Calculated properties

[HSE06] orthorhombic lanthanum orthoborate (space group Pnma), at 3 GPa: computed bandgap = 6.86 eV
[LAK] tetragonal ordered Nb₀.₅Ta₀.₅C (space group P4/mmm): computed bandgap = 0.00 eV
[GLLB-SC] Mo2SeS3, sheet: computed bandgap = 2.20 eV
[PBEsol] Au2Ag7Sn3 (space group Amm2): computed bandgap = 0.00 eV
[GW (G0W0 from PBE)] zinc-blende BP (space group F-43m): computed bandgap = 1.91 eV; vs measured: band gap 2.0 eV (adamantine, 300 K)
[HSE06] tetragonal Sr₂RuNbO₆ (space group I4/m), +1.5% biaxial strain in the (001) plane, other dimensions held: computed bandgap = 0.00 eV
[HSE06@PBE] rhombohedral ordered Sn₀.₅Ge₀.₅Te (space group R3m) (remark: doubtful): computed bandgap = 0.73 eV
[GW (G0W0 from PBE)] 2H-gallium(III) phosphide, +0.8% biaxial strain in the (10-10) plane: computed bandgap = 1.99 eV; vs measured: GaP (P63mc): band gap 2.19 eV (nanostructure, film, 10 K, photoluminescence excitation)